Computed values

crystal & space group & system & functional & remark & result & measured \\
\hline
rutile-type IrO$_2$ & - & Va$_\text{Ir}^{0}$, Ir-rich case, periodic cell with 24 atoms & PBE & - & formation energy E$_f$ 2.81 eV & - \\
GeSi$_2$C$_2$Sn & No. 156 & In$_\text{Si}$ (site 2 of 4), substitution level 1/12 & optB88-vdW & - & electronic density of states near the Fermi level (within about 0.4 eV) 0.160 states/eV per atom & - \\
In$_2$GaP$_3$ & No. 156 & Cd$_\text{Ga}$ (site 1 of 2), substitution level 1/6 & PBEsol & - & lattice constant a 4.064 angstrom; lattice parameter c 19.92 angstrom; mean dopant–neighbour distance over the 4 closest atoms 2.554 angstrom; atomic volume change ΔΩ/Ω$_0$ 0.825 % & - \\
In4AlAs5 & R3m & - & PBEsol & - & Voigt–Reuss–Hill shear modulus 27.57 GPa; Hill Young's modulus E$_H$ 71.45 GPa; elastic constant C$_{11}$ 99.54 GPa; elastic constant C$_{12}$ 41.45 GPa; elastic constant C$_{13}$ 33.14 GPa; elastic constant C$_{33}$ 110.3 GPa & - \\
IrCoGeSi & No. 4 & Va$_\text{Si}^{0}$, simulation box of 32 atoms & PBEsol & - & average outward breathing displacement of the defect's nearest neighbours 0.037 angstrom; maximum change in position of a host atom 0.207 angstrom & - \\
L12 Fe$_3$Pd(111) surface & - & 6.5 Å thick layer & r2SCAN & - & electronic density of states near the Fermi level (within about 0.2 eV) 1.058 states/eV per atom; spin polarization near the Fermi level -82.49 %; maximum local spin moment 3.116 μB & - \\
TiNbO$_4$(100) surface & No. 119 & 7.8 Å thick layer & PBEsol & - & average nearest-neighbor distance 1.879 angstrom; film thickness t from the outermost nuclear positions 6.211 angstrom; separation of the closest pair of atoms 1.782 angstrom & - \\
Sc6CdIn & P-6m2 & neutral C interstitial, 24-atom cell, from the pure elements & AM05 & doubtful: it includes the strain energy of another functional's geometry & formation energy E$_f$ -1.94 eV & - \\
Ga$_3$AlAs$_4$ & No. 156 & - & r2SCAN & - & lattice constant a 3.997 angstrom; lattice parameter c 13.17 angstrom & - \\
MnSnCl$_6$ & No. 146 & - & PBE & doubtful & hole effective mass m$_h$* harmonically averaged over directions 6.723 m_0 & - \\
inverse spinel MgGa$_2$O$_4$ & No. 74 & - & LDA & - & calculated widest band gap in the vicinity of the Fermi level 2.621 eV; calculated HOMO-LUMO gap 2.621 eV & - \\
SnGeO4 & I41md & (110) surface, 6.9 Å film & LDA & - & electron affinity 6.56 eV & - \\
Hf2ZrSnO8 & Pmmm & Y substituting for Hf (site 1 of 2), 1 in 4 & r2SCAN & - & lattice constant a 3.254 angstrom; b-axis length 6.887 angstrom; lattice parameter c 6.879 angstrom; mean dopant–neighbour distance over the 6 closest atoms 2.220 angstrom; atomic volume change ΔΩ/Ω$_0$ 3.002 % & - \\
La6In2CO & P4/mmm & Ba substituting for La (next to 2 C), 8.33% Ba & PBE & - & electronic density of states near the Fermi level (within about 0.4 eV) 0.682 states/eV per atom & - \\
Bi$_2$In$_2$As$_3$Br$_3$ & - & Va$_\text{Br}^{0}$ (site 1 of 3) in a sheet, pure-element reservoirs, 20-atom supercell & LDA & doubtful: it includes the strain energy of another functional's geometry & formation energy E$_f$ 2.31 eV & - \\
In$_4$GaAs$_5$ & No. 44 & - & MACE-MPA-0+D3(BJ) (machine-learned potential) & - & bulk modulus K 59 GPa & - \\
3R-ZrCl2 & R3m & sheet, 2 layers & LDA & - & electron affinity 3.30 eV & - \\
rock-salt PbTe & Fm-3m & Br substituting for Te, 1 in 16 & PBEsol & doubtful & energy of substitution -0.49 eV & - \\
GaAlP$_2$(11$\bar{2}$0) surface & No. 156 & 11.5 Å thick layer & PBEsol & - & electron affinity 4.14 eV & - \\
FeSi-type CoSi(001) surface & - & 11.0 Å thick layer & LAK & doubtful: it includes the strain energy of another functional's geometry & surface formation energy 1.92 J m-2 & - \\
HfZrGe$_2$Si$_2$N$_8$ & No. 6 & - & mBJ & - & calculated bandgap energy 3.13 eV & - \\
HfTiGe$_2$Si$_2$ & No. 22 & Sn$_\text{Si}$, 12.5% Sn doping & r2SCAN & - & electronic density of states near the Fermi level (within about 0.4 eV) 0.334 states/eV per atom & - \\
InGaO3 & R-3 & (0001) surface, 9.4 Å film & PBE & doubtful: it includes the strain energy of another functional's geometry & surface formation energy 1.11 J m-2 & - \\
MgZnO2 & R-3m & Ga substituting for Zn, under +1% of biaxial strain in the (0001) plane ({111} on the underlying cubic axes), 1 in 7 & PBE & - & lattice constant a 3.072 angstrom; lattice parameter c 14.86 angstrom; mean dopant–neighbour distance over the 6 closest atoms 2.110 angstrom; atomic volume change ΔΩ/Ω$_0$ 0.926 % & - \\
ε-FeSi & P213 & (001) surface, 6.6 Å film & SevenNet-l3i5 (machine-learned potential) & - & surface formation energy 1.87 J m-2 & - \\
3R-WS$_2$ & - & freestanding sheet, 4-layer-thick film & LDA & - & calculated bandgap energy 0.95 eV & WS2 (R3m): optical gap = 2.02 eV (film, 1 layer, photoluminescence band centre) \\
rock-salt BaSe & Fm-3m & neutral H interstitial, 32-atom cell, Se-rich & PBEsol & - & formation energy E$_f$ 1.55 eV & - \\
HfZr$_2$W$_3$N$_6$ & No. 143 & - & r2SCAN & - & cell volume per atom 11.7 Å3/atom & - \\
YMnAl & - & (100) film, about 10 Å thick (on the ordered crystal's own axes), with Ga for the outermost Al & PBE & - & net magnetic moment μ 0.89 Bohr magnetons per atom & - \\
wurtzite AlAs & P63mc & neutral Cu interstitial, 36-atom cell, Al-rich & PBE+D4 & doubtful: it includes the strain energy of another functional's geometry & formation energy E$_f$ 1.99 eV & - \\
In$_2$S$_3$(11$\bar{2}$0) surface & No. 148 & 6.5 Å thick layer & LDA & - & electron affinity 4.85 eV & - \\
Pb3ZrTi2O9 & Pm & Hf substituting for Ti (5-fold site), 1 in 4 & r2SCAN & doubtful: it includes the strain energy of another functional's geometry & energy of substitution -1.35 eV & - \\